Calculated properties

Sc6Se3Te4S2, atomically thin sheet
functional: DFT (PBE)
calculated band gap: 0.96 eV

monoclinic Rh-Ni-Al compound RhNi2Al3 (C2/m, #12)
functional: DFT (PBEsol)
calculated band gap: 0.00 eV

monoclinic zirconium(IV) oxide, (001) face, 5.3 Å film
functional: DFT (PBE)
calculated band gap: 3.94 eV
observed: bulk ZrO2 (P21/c): band gap 5.5 eV

cuprite-type disilver oxide
functional: hybrid DFT (HSE06)
calculated band gap: 1.13 eV
observed: band gap 1.34 eV (powder, UV-Vis diffuse reflectance)